Computed values

1. Ga₅AlN₂Sb₄ (P3m1): HSE06 calculated band gap 0.00 eV
2. Y₂PdAg (Fm3̄m): r2SCAN calculated band gap 0.00 eV
3. Sr₂CdO₃ (P3̄m1): OFR2 calculated band gap 2.29 eV
4. Fe₂AlSi (P4/mmm), (100)-plane biaxial strain: -3.6%: HSE06 calculated band gap 0.00 eV
5. AuIrSe₂ (R3̄m): HSE06 calculated band gap 1.57 eV
6. Ag₂ZnGeSe₂Te₂ (C2): HSE06 calculated band gap 0.60 eV
7. ordered Si₀.₅Ge₀.₁₂₅Sn₀.₃₇₅ (P4̄3m): HSE06 calculated band gap 0.53 eV
8. ordered CdS₀.₇₅Se₀.₂₅ (P4̄m2): r2SCAN calculated band gap 1.35 eV
9. MgIn2Te4 (I4/m): HSE06 calculated band gap 1.58 eV
10. MgGa2O4 (Cmcm): r2SCANh calculated band gap 4.54 eV
11. BaHfTe₃ (R3̄c): HSE06 calculated band gap 0.54 eV
12. BaS₃ (Aea2): DD-PBE0+SOC calculated band gap 2.65 eV [measured: BaS3 (P-421m): band gap = 2.51 eV (nanostructure, diffuse reflectance)]